Simulation summary

## ZnSn4Se5 (space group I4/mmm), at p = 1 GPa
DFT-LDA results
V/N: 24 Å³/atom

## MoSSe (space group P63mc), -0.8% uniaxial strain along [1-100]
GFN1-xTB (tight binding) results
remark: doubtful: it relaxed to a cell whose proportions differ from the given one's by over 8%
CBM effective mass: 0.88 m_0

## hcp Co (space group P63/mmc)
GGA-PBEsol results
net magnetization: 1.6 μB/atom
experiment: saturation moment per atom = 1.72 μB (single crystal, Magnetization curves down to 2.4 K)

## Pb2NaCsI6 (space group P4/mmm)
GGA-PBEsol results
calculated smallest direct gap: 1.213 eV

## ZnCd3Se3Te (space group P3m1)
Stillinger-Weber (force field) results
bulk elastic modulus: 54 GPa

## BiSr (space group Cmcm)
GGA-PBE results
ΔHf: -0.7 eV atom⁻¹

## ZnCdSSe (space group P3m1)
PBE+D3(BJ) results
V/N: 24 Å³/atom

## cubic PbCsI3
HSE results
calculated electronic band gap: 1.9 eV

## AlAg (space group R-3m), CuPt-type before relaxation
DFT-LDA results
remark: doubtful
average Fermi velocity: 9.247 10⁵ m/s

## InRbBr4 (space group P21/c)
GGA-PBEsol results
V/N: 34 Å³/atom

## LiKH2S2 (space group P-4m2), at p = 4 GPa
r²SCAN results
remark: doubtful
hole effective mass mh* harmonically averaged over directions: 2.491 m_0

## TiHf3S8, 2D slab, in-plane εxx = εyy = -1%
GGA-PBEsol results
strain energy per atom: 2.284 meV/atom
average in-plane stress (tensile positive): -1.031 N/m